Calculated properties

Q: What does DFT-PBEsol give for the CoRh4(110) surface [I4/m, No. 87] (4.2 Å thick)?
A: The net magnetic moment μ is 0.89 μB/atom.

Experimentally, InBa2SbSe5 (Cmc21) has an optical gap of 1.92 eV (at an unstated temperature).
Task: estimate the TASK result for InBa2SbSe5 [P2_1, No. 4].
Answer: calculated widest gap in the density of states around EF 1.565 eV and calculated HOMO-LUMO gap 1.565 eV

Task: estimate the DFT-r2SCAN result for the TiLi2N2(11-20) surface [P-3m1, No. 164] (4.6 Å thick).
Answer: ionization energy 3.84 eV

Q: What does r²SCAN+D3(BJ)-ATM give for P replacing C in V3SiC [Cmcm, No. 63] (on 1 of 6 sublattice sites)?
A: The energy of substitution is 1.75 eV.

Task: estimate the AM05 result for In4Cs8SeCl19 [I4/mmm, No. 139].
Answer: calculated widest gap in the density of states around EF 2.117 eV and calculated HOMO-LUMO gap 0.000 eV

Task: estimate the DFT-HSE06 result for S replacing O (next to 2 Hf, 1 Mg and 1 Zn) in HfZnMgO4 [Imma, No. 74] (on 1 of 16 sublattice sites).
Answer: calculated widest gap in the density of states around EF 4.007 eV and calculated HOMO-LUMO gap 4.007 eV

Q: What does rev-vdW-DF2 give for W2V2TaSi10 [I4/mmm, No. 139]?
A: The density of states within about 0.4 eV of the Fermi energy is 0.286 states/eV per atom.

Task: estimate the PET-MAD-S 1.6 (machine-learned potential) result for Cd substituting for Hg (2-fold site) in Hg2OCl [P-1] (1 in 16).
Answer: energy of substitution -1.17 eV

Q: What does DD-r²SCANH give for Cd substituting for Hg in HgGa2S2Se2 [P1] (1 in 5)?
A: The calculated widest gap in the density of states around EF is 2.566 eV and the calculated HOMO-LUMO gap is 2.566 eV.

Q: What does DFT-r2SCAN give for Se replacing As (site 6 of 6) in Ga8PAs6Sb [Pm, No. 6] (on 1 of 12 sublattice sites) (remark: doubtful)?
A: The energy of substitution is 0.44 eV.

Task: estimate the DFT-r2SCAN result for the Al6CuNiPt2(11-20) surface [P3m1, No. 156] (8.3 Å thick).
Answer: surface energy per unit area 1.55 J m⁻²

Task: estimate the HISS result for the GaPtBa2(11-20) surface [R3m, No. 160] (4.5 Å thick).
Answer: work function φ 2.40 eV

Task: estimate the DFT-PBEsol result for Ru3Sc3Ge2Si [P-62m, No. 189] (remark: without LO-TO splitting).
Answer: ω_max(Γ) 409 cm⁻¹

Q: What does OFR2 give for Hf3RuCu2 [P4/mmm] (remark: doubtful: it includes the strain energy of another functional's geometry)?
A: The ΔHf is -0.33 eV/atom.

Q: What does DFT-r2SCAN give for Ti3VAl2N2 [P3m1]?
A: The cell length a is 2.943 Å, the c lattice constant is 13.51 Å, the ρ is 4.534 g/cc, the ⟨dNN⟩ is 2.231 Å and the min. internuclear distance is 2.025 Å.

Task: estimate the TASK result for NaAcPb2S4 [I-4m2].
Answer: calculated energy gap 2.11 eV

Q: What does DFT-HSE06 give for the (10-10) surface of Pd5Zn [P-62m] (4.1 Å film)?
A: The work function φ is 4.50 eV.

Task: estimate the DSH result for CdCuCsSe2 [Cmme, No. 67].
Answer: calculated energy gap 3.57 eV

Task: estimate the r²SCAN+D3(BJ) result for Ir replacing Sn (site 1 of 2) in tin disulfide [R-3m, No. 166] (on 1 of 12 sublattice sites).
Answer: cell length a 3.657 Å, c lattice constant 52.69 Å, average distance from the dopant site to its 6 nearest neighbors 2.386 Å and change in average atomic volume -1.852 %

Q: What does MS1 give for Ag replacing Au in SnAuMg2 [P4/mmm, No. 123] (on 1 of 8 sublattice sites)?
A: The density of states within about 0.4 eV of the Fermi energy is 0.322 states/eV per atom.

Task: estimate the DFT-r2SCAN result for Co replacing Cr (site 2 of 2) in Cr2YSrO8 [I-4m2, No. 119] (on 1 of 6 sublattice sites).
Answer: cell length a 7.345 Å, c lattice constant 6.337 Å, average distance from the dopant site to its 4 nearest neighbors 1.785 Å and change in average atomic volume 1.546 %

Task: estimate the DFT-r2SCAN result for a (110) film of BiIrTh (~7 Å thick).
Answer: work function φ 3.56 eV

Q: What does DFT-r2SCAN give for ZnCd2BeS4 [R3m, No. 160]?
A: The hole conductivity effective mass (directional harmonic mean) is 0.503 m_0.

Q: What does PET-OMat-S (machine-learned potential) give for the Pt3RhNb(001) surface [Cmcm, No. 63] (3.9 Å thick)?
A: The surface energy per unit area is 2.15 J m⁻².